* Li₃UO₄ (space group No. 139), +2% uniaxial strain along [100]: DFT (PBEsol) magnetic moment 0.12 Bohr magnetons per atom
* cubic Cs₂NaFeCl₆: r2SCAN meta-GGA magnetic moment 0.50 Bohr magnetons per atom
* D03 Fe₃Ge: BEEF-vdW magnetic moment 1.48 Bohr magnetons per atom; vs measured: saturation moment per atom = 1.323 μB (saturation magnetisation)
* VRu2Si (space group Fm-3m), at 7.5 GPa: DFT-LDA (remark: not the ground state) magnetic moment 0.09 Bohr magnetons per atom
* NiPSe₃ (space group No. 12), +3.6% biaxial strain in the (001) plane: r2SCAN meta-GGA (remark: not the ground state) magnetic moment 0.40 Bohr magnetons per atom
* ZrMoSi₆ (space group No. 123), on the lattice of ZrMoAl6: r2SCAN+rVV10 magnetic moment 0.07 Bohr magnetons per atom
* ordered CrTe₁.₅Se₀.₅ (space group No. 4): HSE06 hybrid DFT magnetic moment 1.01 Bohr magnetons per atom
* FeNiSi₂ (space group No. 123): r2SCAN+SOC magnetic moment 0.36 Bohr magnetons per atom
* O3-type NaFeO₂: r2SCAN+SOC (remark: not the ground state) magnetic moment 1.25 Bohr magnetons per atom; vs measured: saturation moment per atom = 1.25 μB (in a saturating field, pulsed-field magnetization to 25 T)
* MnIn₄ (space group No. 229): MVS magnetic moment 0.00 Bohr magnetons per atom
* InFeB₂O₆ (space group No. 148): r2SCAN+rVV10 (remark: not the ground state) magnetic moment 0.50 Bohr magnetons per atom
* VSn (space group No. 166), on the lattice of SiSn: LDA+SOC magnetic moment 0.66 Bohr magnetons per atom
* NbVF6 (space group I4/mmm), +1% uniaxial strain along [110]: DFT-LDA magnetic moment 0.00 Bohr magnetons per atom
* TaMnRu2 (space group P4/mmm): r2SCAN meta-GGA magnetic moment 0.99 Bohr magnetons per atom
* Nb6Mo4CoRu (space group I4/mmm): SCAN+rVV10 magnetic moment 0.12 Bohr magnetons per atom
* Hf2TaVS4Se4 (space group C2/m): DFT-LDA magnetic moment 0.14 Bohr magnetons per atom